Simulation summary

Mn5Ir4 [I4/mmm], at 12 GPa by DFT-LDA (remark: not the ground state) => total magnetic moment per atom 0.1 μB/atom
Sc2Bi2Sb2Se9 [Cm] by rev-vdW-DF2 => cell volume per atom 27 Å3/atom
Ti$_{2}$SnCaO$_{6}$ [P4mm, no. 99] by DFT (PBEsol) (remark: without LO-TO splitting) => ω$_{max}$(Γ) 863 cm⁻¹
AlAgS$_{2}$ [P3m1, no. 156] by r2SCAN meta-GGA => cell volume per atom 18 Å3/atom; vs observed: volume = 18.14 Å³/atom (diffraction)
Y3CoScS7 [P63] by DFT (PBEsol) => largest single-site spin moment (m$_{max}$) 0.802 μ_B
C6H12Se2 [P-1], at 1 GPa by HSE06+D3 => calculated bandgap 2.7 eV
Rh$_{3}$CoSb$_{4}$S$_{4}$ [R3, no. 146] by HSE06 hybrid DFT => cell volume per atom 18 Å3/atom
LiNaGeTeO$_{6}$ [R3, no. 146], ε$_{biax}$ = +1% in the (0001) plane by DFT (PBEsol) => m$_{e}$* 0.47 m_0
Pd2Si [P-62m], -0.75% uniaxial strain along [11-20] by DFT (PBEsol) => N(E) within ~0.2 eV of E$_{F}$ 0.207 states/eV per atom, total energy per atom referenced to zero strain 0.302 meV atom⁻¹, uniaxial tensile stress (negative in compression) -0.801 GPa
Nb$_{3}$V$_{3}$Ge$_{2}$Si [P$\bar{6}$2m, no. 189] by CHGNet 0.3.0 (machine-learned potential) => cell volume per atom 15 Å3/atom
InCl$_{3}$, two-dimensional (2D) nanosheet by HSEsol (remark: doubtful) => hole effective mass m$_{h}$* harmonically averaged over directions 1.373 m_0
PtNiCu2Al6 [P3m1], +0.5% biaxial strain in the (0001) plane by PET-OMat-S (machine-learned potential) => total energy per atom referenced to zero strain 0.581 meV atom⁻¹, avg. in-plane stress (+ = tension) 1.228 GPa
MgZnO2 [C2/m], at 16 GPa by PET-MAD-S 1.6+D3(BJ) (machine-learned potential) => cell volume per atom 9 Å3/atom
MoMgO$_{4}$ [I4$_{1}$/a, no. 88] by HSE06 hybrid DFT => calculated bandgap 3.9 eV; vs observed: MoMgO4 (C2/m): optical gap = 4.97 eV (the energy at which the edge's Urbach tails converge, from 100 to 500 K, by optical absorption, on a single crystal)
CS14 [R-3m], at 1.5 GPa by PBEsol+D3(BJ) => lowest optical phonon frequency at Γ (imaginary shown as negative) 46.07 cm⁻¹
AlIn$_{2}$BN$_{4}$ [Pm, no. 6] by r2SCAN meta-GGA => lattice constant a 5.018 Å, lattice parameter b 3.198 Å, unit-cell parameter c 5.711 Å, density 5.863 g/cm³, mean nearest-neighbor separation 1.799 Å, β angle of the conventional unit cell 91.52 deg